Compound  Space group  Case  Theory  Remark  Result  measured
fluorite-type AuGa2  -  -  DFT-PBE  -  volume 19.9 Å³ per atom  volume 18.57 Å³/atom (diffraction)
Mg4S3Te  P3m1  -  HSE06@PBE  -  calculated band gap 2.06 eV  -
Al3P2As  P3m1  on the lattice of Ga3P2As  GW (G0W0@PBE)  -  calculated smallest direct gap 3.213 eV  -
SiGe  P3m1  +1.5% biaxial strain in the (0001) plane, other dimensions held  DFT-PBEsol  -  energy relative to the unstrained cell 6.060 meV/atom; mean in-plane stress, positive in tension 2.932 GPa  -
MgAl2HfO6  R32, no. 155  -  HSE06@PBE  -  calculated band gap 5.55 eV  -
CrP  P63/mmc, no. 194  -  optB88-vdW  doubtful: it includes the strain energy of another functional's geometry  formation energy -0.47 eV per atom  CrP (Pnma): formation enthalpy -106.7 kJ/mol (298 K)
Ti2TaNi2PdGe3  Amm2, no. 38  +1.5% biaxial strain in the (001) plane  DFT-PBE  doubtful: the average over energy may be far from the value at the Fermi level itself, and can even change the other way  density of states within about 0.2 eV of the Fermi level 0.540 states/eV per atom  -
InCrO3  R3c  +1% biaxial strain in the (11-20) plane  PET-OMat-S (machine-learned potential)  -  energy relative to the unstrained cell 1.993 meV/atom; mean in-plane stress, positive in tension 2.648 GPa  -
zinc-blende PbS  -  -  hybrid DFT (HSE06)  -  calculated band gap 1.25 eV  PbS (Fm-3m): band gap 0.39 eV (300 K)
BiI3  -  two-dimensional (2D) nanosheet  DFT-PBEsol  without LO-TO splitting  highest zone-center phonon 156 cm⁻¹  -
WSe3  P-421m, no. 113  -  DFT-PBE  -  hole mass (harmonic mean over directions) 1.444 m_e  -
Cu2Cl3  R-3c, no. 167  -  DFT (LDA)  -  volume 17.0 Å³ per atom  -
PbCNi3  Pm-3m, no. 221  -  MACE-MPA-0 (machine-learned potential)  -  bulk modulus 154 GPa  -
LiHgSi12  P6/mmm  -  DFT-PBE  -  density 2.139 g/cm³; mean distance to the nearest neighbour 2.429 Å; lattice constant a 6.762 Å; mean distance from the Si site to its 3 nearest neighbours 2.254 Å  -
KNaNiF4  Fmm2, no. 42  -0.5% biaxial strain in the (001) plane  DFT (r2SCAN)  -  magnetic moment 0.00 μB per atom  -
AlPO4  I-4, no. 82  -  DFT-PBEsol  -  calculated band gap 5.74 eV  AlPO4 (phase not stated): optical gap 8.1 eV
IrCu2  I4/mmm, no. 139  -1.5% biaxial strain in the (110) plane, other dimensions held  CHGNet 0.3.0 (machine-learned potential)  -  energy relative to the unstrained cell 7.784 meV/atom; mean in-plane stress, positive in tension -6.957 GPa  -
pyrochlore Gd2Sn2O7  -  -  DFT-PBE  -  calculated band gap 2.64 eV  band gap 4.9 eV (experimental value quoted from Pei et al.)
PbZnS2  Cm, no. 8  -1.5% biaxial strain in the (010) plane  DFT (LDA)  -  hole mass (harmonic mean over directions) 0.379 m_e  -
Sn2S3Se  -  two-dimensional (2D) nanosheet  DFT-PBEsol  -  lattice constant a 3.684 Å; lattice constant b 6.374 Å; mean distance to the nearest neighbour 2.591 Å; height between the outermost atoms 3.094 Å  -
SrNbO3  Cmcm, no. 63  -  AM05  doubtful: it includes the strain energy of another functional's geometry  formation energy -2.70 eV per atom  -
In3Ga2AlAs6  Cm  -  DFT-PBE  -  formation energy -0.29 eV per atom  -
LuTaO4  I-4m2, no. 119  -  MACE-MPA-0+D3(BJ) (machine-learned potential)  -  volume 14.3 Å³ per atom  LuTaO4 (P2/c): volume 11.92 Å³/atom (diffraction)
MgCuZn2O4  P3m1, no. 156  -  DFT-PBEsol  -  density 5.015 g/cm³; mean distance to the nearest neighbour 1.957 Å; lattice constant a 3.241 Å; lattice constant c 10.29 Å; mean distance from the Cu site to its 4 nearest neighbours 1.960 Å  -
B5P3N2  R3m  -  DFT-PBEsol  -  formation energy -0.31 eV per atom  -
LuAl3O6  R3, no. 146  -  WC  -  calculated band gap 4.98 eV  -
TiS2  P-3m1, no. 164  +3% biaxial strain in the (0001) plane  PBE+D3(BJ)  -  lowest optical phonon at the zone centre (negative if imaginary) 137.4 cm⁻¹  -
BaPbOS  R3m  +2% uniaxial strain along [0001], other dimensions held  DFT-PBE  -  energy relative to the unstrained cell 1.892 meV/atom; uniaxial stress, positive in tension 1.325 GPa  -
ZrTi3Si4  Pmmm  -  DFT (LDA)  doubtful: it includes the strain energy of another functional's geometry  formation energy -0.62 eV per atom  -
Ca4PdO6  R-3c  -3.6% biaxial strain in the (0001) plane, other dimensions held  DFT-PBE  -  hole mass (harmonic mean over directions) 1.807 m_e; energy relative to the unstrained cell 28.57 meV/atom; mean in-plane stress, positive in tension -10.26 GPa  -
MgMn6Sn6  P6/mmm, no. 191  no spin  DFT (r2SCAN)  -  energy relative to the ferromagnetic start 1125 meV per Mn atom  -
WMoSeSTe2  P3m1, no. 156  -  GW (G0W0@LDA)  doubtful  calculated band gap 0.95 eV  -